| Compound | Symmetry | System | Theory | Remark | Highest spin magnetic moment among all atomic sites [Bohr magnetons] | observed |
|---|---|---|---|---|---|---|
| rhombohedral SrP2V2O8 | R-3, No. 148 | - | PBE+U | - | 2.610 | - |
| rhombohedral TiBiSc2O6 | R3, No. 146 | - | DFT-r2SCAN | - | 0.479 | - |
| ilmenite-type MnNiO3 | R-3, No. 148 | (0001)-plane biaxial strain: +1.6%, cell clamped out of plane | DFT-PBEsol | - | 2.515 | unstrained MnNiO3 (R-3): ordered moment = 2.2 μB (for Mn, neutron diffraction) |
| CdMnTe2 | Cm | +3% uniaxial strain along [100], other dimensions held | DFT-HSE06 | - | 4.447 | - |
| ZrMoTi2O8 | C222 | - | DFT-HSE06 | - | 1.581 | - |
| rhombohedral EuCu3Si7 | R-3c, No. 167 | - | PBE+U | - | 6.680 | - |
| cubic Pr3InO | Pm-3m, No. 221 | - | HSEsol | - | 1.989 | - |
| orthorhombic HfTi3Se8 | Cmmm, No. 65 | - | DFT-PBEsol | - | 0.400 | - |
| GdNaInHg | P4/nmm | - | DFT-r2SCAN | - | 7.155 | - |
| cubic In2Os2O7 | Fd-3m, No. 227 | lattice fixed to that of Bi2Os2O7 | DFT-HSE06 | - | 1.690 | - |
| cubic BaCu3Mn4O12 | Im-3, No. 204 | - | DFT-r2SCAN | - | 3.480 | - |
| rutile manganese(II) fluoride | - | - | DFT (LDA) | - | 4.812 | ordered moment = 5 μB (rutile, for Mn) |
| layered Li2MnO3 | - | - | DFT (LDA) | - | 2.518 | ordered moment = 2.296 μB (single crystal, for Mn, 10 K, single-crystal neutron diffraction) |
| orthorhombic BaFeF4 | Cmc21, No. 36 | - | DFT-r2SCAN | - | 3.680 | ordered moment = 4.1 μB (for Fe, 4.2 K) |
| tetragonal CeCu2Ge2 | I4/mmm, No. 139 | - | SCAN | - | 0.582 | ordered moment = 0.74 μB (ThCr2Si2 type, for Ce) |
| MnBi2Te4 | - | 2D sheet | DFT-HSE06 | - | 4.434 | - |
| orthorhombic Gd2Co3Ga9 | Cmcm, No. 63 | - | PBE+U | - | 6.920 | - |
| orthorhombic NiCu | Pmmn, No. 59 | - | RPBE | - | 0.393 | - |
| orthorhombic VTaO4 | Cmc21, No. 36 | pressure: 5 GPa | LDA+U | - | 1.922 | - |
| rhombohedral Fe5TiO8 | R-3m, No. 166 | - | DFT-PBE | not the ground state | 3.806 | - |
| rhombohedral Lu2Co17B3 | R-3m, No. 166 | - | DFT-PBE | - | 1.680 | - |
| cobalt blue (CoAl2O4) | - | ε_biax = +2.4% in the (001) plane | PBE+U | - | 2.728 | unstrained CoAl2O4 (spinel, Fd-3m): ordered moment = 1.9 μB (for Co, collinear, along [001]) |
| LuVHg | Fmm2 | -3% biaxial strain in the (010) plane | vdW-DF-cx | - | 2.636 | - |
| tetragonal RbCuMnS2 | I-4m2, No. 119 | ε_biax = -4.5% in the (001) plane | DFT-PBEsol | - | 3.945 | - |
| triclinic MnAlO3 | P-1, No. 2 | - | DFT (LDA) | - | 3.756 | - |
| NaFeO2 | R-3m | +0.8% uniaxial strain along [0001] | DFT-r2SCAN | - | 3.852 | unstrained NaFeO2 (β, Pna21): ordered moment = 4.2 μB (for Fe, 290 K) |
| orthorhombic TiMn2NbO8 | Cmmm, No. 65 | - | HSEsol | not the ground state; doubtful: differences from other cells or methods may come from unequal k-meshes, smearings or other settings | 2.997 | - |
| orthorhombic Pb2FeNbO6 | Pmm2, No. 25 | AFM, alternating (010) planes | B3LYP | - | 4.102 | PbFe0.5Nb0.5O3 (alloy, rhombohedral perovskite, R3): ordered moment = 2.55 μB (polycrystal, for Fe, 4.2 K, neutron diffraction) |
| orthorhombic BaSrCo4O8 | Imm2, No. 44 | - | DFT-r2SCAN | - | 2.730 | - |
| tetragonal SrMnBi2 | I-4m2, No. 119 | - | DFT-PBEsol | - | 3.718 | SrMnBi2 (I4/mmm): ordered moment = 3.75 μB (single crystal, for Mn, 10 K, single-crystal neutron diffraction) |
| rhombohedral Ba6Mn5O15 | R3, No. 146 | - | DFT-r2SCAN | - | 4.430 | - |
| trigonal TaMo3S5Se3 | P3m1, No. 156 | ε_biax = +1% in the (0001) plane | r2SCAN+D3(BJ) | doubtful | 0.451 | - |